DFT results

r2SCAN+D3(BJ) gives an atomically thin sheet of Mo4S5Se2Te (space group #6) (1-layer) a formation energy of -0.8 eV per atom.
r²SCAN gives Ta4Re3Ir (space group Pmmm) a formation energy of -0.5 eV per atom.
MACE-MPA-0 (machine-learned potential) gives Ga3P2As (space group #12) a formation energy of -0.3 eV per atom.
r²SCAN predicts that Mg3YLu3Co2 (space group #6) has a formation energy of -0.1 eV per atom.
MACE-MPA-0 (machine-learned potential) gives Hf2ZrFe6Al3 (space group Immm) a formation energy of -0.3 eV per atom.
AM05 predicts that MnCo2Sn (space group #123) (remark: doubtful: it includes the strain energy of another functional's geometry) has a formation energy of 0.0 eV per atom. Measurements on MnCo2Sn (Fm-3m) find a formation enthalpy of -62.5 kJ/mol (give or take 0.029, at 298 K, by direct synthesis calorimetry).
PET-OMat-S (machine-learned potential) predicts that Ba4MgZnBi4 (space group #23) has a formation energy of -0.8 eV per atom.
HSE06 predicts that Mg3Au4Zn (space group #123) (remark: doubtful: it includes the strain energy of another functional's geometry) has a formation energy of -0.5 eV per atom.
OFR2 gives Hf3TiPt18In2 (space group I4mm) (remark: doubtful: it includes the strain energy of another functional's geometry) a formation energy of -0.9 eV per atom.
SevenNet-0 (machine-learned potential) predicts that Cu7Ag (space group P-6m2) has a formation energy of 0.1 eV per atom.
MS-B86bl gives PtAgCu5Al (space group #160) (remark: doubtful: it includes the strain energy of another functional's geometry) a formation energy of -0.1 eV per atom.
HSE06 gives Ba3SrO8 (space group #71) a formation energy of -1.9 eV per atom.
r²SCAN gives V2CrB6 (space group P6/mmm) (remark: doubtful: it includes the strain energy of another functional's geometry) a formation energy of -0.6 eV per atom.
GGA-PBEsol predicts that CdNiF4 (space group #65) has a formation energy of -1.9 eV per atom.
r²SCAN gives Ta2V2Cr7WMo4 (space group #121) (remark: doubtful: the reference from which the result counts may be unsound) a formation energy of 0.2 eV per atom.
PET-OMAD-S (machine-learned potential) predicts that BiSbIn6S12 (space group #6) has a formation energy of -0.5 eV per atom.
r2SCAN+D4 gives HZn2BO4 (space group #4) (remark: doubtful: it includes the strain energy of another functional's geometry) a formation energy of -1.8 eV per atom. In the lab, it shows a formation enthalpy of -3030 kJ/mol for Zn4B2H2O8 (powder, solution calorimetry in hydrochloric acid).
GGA-PBEsol gives La3YSb4 (space group #65) a formation energy of -1.2 eV per atom.
PET-MAD-S 1.6 (machine-learned potential) gives Cs2TcFCl5 (space group #107) a formation energy of -1.7 eV per atom.
mBEEF predicts that In2Al5GaSb2As6 (space group #42) has a formation energy of -0.4 eV per atom.
HSE06 gives MgZrNi2 (space group #225) (remark: doubtful: it includes the strain energy of another functional's geometry) a formation energy of -0.3 eV per atom.
MACE-MPA-0 (machine-learned potential) predicts that Ca2ZnNBi (space group P21/m) (remark: doubtful: it relaxed to a cell whose proportions differ from the given one's by over 8%) has a formation energy of -0.7 eV per atom.
rev-vdW-DF2 gives Mg3VRh4 (space group #166) (remark: doubtful: it includes the strain energy of another functional's geometry) a formation energy of -0.3 eV per atom.
MACE-MPA-0 (machine-learned potential) predicts that NiAg2Cu4 (space group #160) has a formation energy of 0.1 eV per atom.
HSE06 gives BaIr (space group R-3m) (remark: doubtful: it includes the strain energy of another functional's geometry) a formation energy of -0.2 eV per atom.
SCAN+rVV10 gives W2Mo2S3Te5 (space group #156) a formation energy of -0.4 eV per atom.
LAK gives Li4Bi4Se3S (space group Cm) (remark: doubtful: it includes the strain energy of another functional's geometry) a formation energy of -0.7 eV per atom.
GGA-PBEsol gives AuCu2Ag4In2 (space group #8) a formation energy of 0.0 eV per atom.
GGA-PBEsol predicts that Sr4Ni4SbAs3N2 (space group #1) has a formation energy of -0.7 eV per atom.
GGA-PBEsol gives Ti2TaSi4Ge2 (space group #5) a formation energy of -0.6 eV per atom.
OFR2 gives MgCd3B8 (space group #191) a formation energy of 0.3 eV per atom.
HSE06 predicts that Mg2Hf2Pt3 (space group #166) (remark: doubtful: it includes the strain energy of another functional's geometry) has a formation energy of -1.0 eV per atom.